We ran r2SCAN+rVV10 on Ru2CeSi2 in I4/mmm, #139 and found that its lattice parameter a is 4.189 angstrom and its cell length c is 9.672 angstrom. Experiment gives it a = 4.19, c = 9.78 Å. We ran DFT-LDA on CeRu4P12 in Im-3 and found that its Ce spin moment is 0.00 Bohr magnetons. We ran HSE06 hybrid DFT on Cs2Ag2TiS4 in P42/mcm and found that its calculated energy gap is 2.47 eV. Experiment gives Cs2Ag2TiS4 (P42/mcm) a band gap of 2.44 eV (optical absorption). When L12 Rh3Zr is calculated with OFR2, the lattice parameter a is 3.916 angstrom. Experiment gives it a = 3.926 Å (Cu3Au type). We ran r2SCAN meta-GGA on calcite-type vanadium borate and found that its lattice parameter a is 4.626 angstrom and its cell length c is 14.545 angstrom. As measured, it has a = 4.573, c = 14.32 Å (diffraction). We ran B3LYP on thallium tetrathiophosphate in Pnma, #62 (geometry optimized at the r²SCAN+rVV10 level) (remark: it relaxed far from the starting structure) and found that its calculated energy gap is 3.10 eV. When it is measured, the band gap is 2.0 eV (from S K emission and absorption edges, error 0.2 eV, X-ray emission and absorption). When K3NaSn3Se8 in P4/nbm is calculated with vdW-DF3-opt2, the lattice parameter a is 8.074 angstrom and the cell length c is 13.742 angstrom. When erbium in P63/mmc, #194 is calculated with r2SCAN+D3 (remark: 4f moments left out), the Er spin moment is 0.34 Bohr magnetons. Experimentally, Er (P63/mmc) has an ordered moment of 9 μB (hcp, for Er, neutron diffraction). We ran optB88-vdW on manganese bismuth telluride in R-3m, #166 and found that its V/N is 32.3 Å3/atom. Measurements on it find a volume of 31.69 Å³/atom (diffraction). We ran B3LYP on tetragonal triuranium silicide and found that its magnetic moment per atom is 0.40 μB/atom. When thorium dioxide in Fm-3m, #225 is calculated with BLYP, the calculated energy gap is 4.45 eV. Experiment gives it a band gap of 5.75 eV. We ran BEEF-vdW on CuSO4 in Pnma and found that its Cu spin moment is 0.58 Bohr magnetons. In experiments on it, the ordered moment is 0.83 μB (for Cu, 4.2 K). We ran r2SCAN+D3 on corundum-type vanadium sesquioxide in R-3c, #167 and found that its vL is 8.09 km s⁻¹, its transverse sound speed cT is 4.27 km s⁻¹ and its θD is 662 K. Experiment gives it a longitudinal speed of sound of 7.517 km/s (α-Al2O3 type (trigonal), single crystal, 273 K, Hill average, ultrasonic pulse), a transverse speed of sound of 4.058 km/s (α-Al2O3 type (trigonal), single crystal, 273 K, Hill average, ultrasonic pulse) and a Debye temperature of 621.3 K (α-Al2O3 type (trigonal), single crystal, 273 K, from elastic constants, from Hill average moduli, ultrasonic pulse). When C15 Co2Ta in Fd-3m, #227 is calculated with AM05, the V/N is 12.2 Å3/atom. When it is measured, the volume is 12.59 Å³/atom (diffraction). We ran TASK on ZnDyCsTe3 in Cmcm, #63 (geometry optimized at the r²SCAN+rVV10 level) (remark: 4f levels left out) and found that its calculated energy gap is 2.50 eV. In the lab, it shows a band gap of 2.12 eV (orthorhombic, approximate). We ran HSE06 hybrid DFT on potassium hydroxide in P21/c, #14 and found that its ΔEf is -1.35 eV/atom. Measurements on KOH (P21/m) find a formation enthalpy of -424.7 kJ/mol (298 K).